First-principles data

YNiGe (Pnma), neutral Vac_Ge center, 24-atom cell
functional: r²SCAN
electronic DOS in a window of about ±0.4 eV centered on the Fermi energy: 0.545 states/eV per atom

alpha-cristobalite germanium dioxide (P41212)
functional: LAK
remark: doubtful: it includes the strain energy of another functional's geometry
formation energy: -1.76 eV/atom
expt.: GeO2 (phase not stated): formation enthalpy = -580 kJ/mol, or -2.004 eV/atom (298 K)

SrRuRhP2 (I-4m2)
functional: GGA-PBEsol
compression modulus: 96 GPa

Sn2SSe2Te (Imm2), (110) surface plane, 16.3 Å film
functional: GGA-PBEsol
WF: 4.87 eV

CaMgS2O8 (P-3m1)
functional: GGA-PBEsol
remark: doubtful
hole effective mass (harmonic mean over directions): 2.541 m_e

Nb2CSSe (P3m1), Si_C center, 1 in 7
functional: rVV10
substitutional energy: 1.99 eV

GeSi5 (R3), neutral Vac_Ge center (site 1 of 2), 48-atom cell
functional: LDA
total spin moment ms of the cell: 0.000 Bohr magnetons
maximum site-projected spin moment: 0.000 Bohr magnetons

TiVO4 (I-4m2)
functional: LDA
magnetic moment: 0.14 μB/atom

AuCu2Sn3 (R-3)
functional: GGA-PBEsol
mean atomic volume: 19.7 A^3/atom

W2TiMoSe8 (Pmm2)
functional: optB88-vdW
electronic DOS in a window of about ±0.4 eV centered on the Fermi energy: 0.346 states/eV per atom

β-indium monoselenide, Sn_Se center, 1 in 16
functional: HSE06+D3(BJ)
remark: doubtful: it includes the strain energy of another functional's geometry
substitutional energy: 3.31 eV

NbW3Se7Te (P3m1), P substituting for Se (site 4 of 7), 1 in 21
functional: r2SCAN+SOC
electronic DOS in a window of about ±0.4 eV centered on the Fermi energy: 0.253 states/eV per atom

Ca9Mg9Pd16Au2Si18 (P1), middle pair
functional: GGA-PBEsol
remark: doubtful
E(pair) − E(isolated defects): 0.017 eV

MgZrRhZn (F-43m), neutral Rh-on-Zr antisite, 32-atom cell, from the pure elements
functional: HSE
remark: doubtful: it includes the strain energy of another functional's geometry
formation enthalpy: 0.49 eV

LaScNiP2 (P63mc), neutral La_Sc center, 30-atom cell
functional: r²SCAN
average outward breathing displacement of the defect's nearest neighbours: 0.131 Å
greatest distance moved by any host atom: 0.216 Å

BaMnRuP2 (I-4m2), (100) surface plane, 3.9 Å film
functional: GGA-PBEsol
avg. NN distance rNN: 2.437 Å
slab thickness between the outermost nuclei: 4.004 Å
shortest interatomic contact: 2.250 Å

Al4NP3 (R3m)
functional: r²SCAN
electron effective mass m*: 0.23 m_e

CaGe2O5 (P-1), Ag substituting for Ge (site 3 of 3), 1 in 8
functional: LDA
total spin moment ms of the cell: 1 Bohr magnetons
maximum site-projected spin moment: 0.644 Bohr magnetons

SrAg2Si2 (Fmmm)
functional: r²SCAN
mean atomic volume: 20.2 A^3/atom
expt.: SrAg2Si2 (I4/mmm): volume = 20.11 Å³/atom (diffraction)

TaCo4Ga3 (I4/mmm)
functional: r²SCAN
magnetic moment: 0.33 μB/atom

LaYAu4, (101) film, about 10 Å thick, with Pd for the outermost Au
functional: HSEsol+SOC
calculated bandgap: 0.00 eV

CsRbCd2P2 (P-3m1), (11-20) surface plane, 6.6 Å film
functional: r²SCAN
surface energy γ: 0.46 J/m^2

CaAu10Cu2 (P-1), neutral Au_Cu center, 26-atom cell, from the pure elements
functional: r²SCAN
formation enthalpy: 0.25 eV

AgCrTeF2 (P2/m), O substituting for F, 1 in 12
functional: HSE
remark: doubtful: it includes the strain energy of another functional's geometry
substitutional energy: 2.35 eV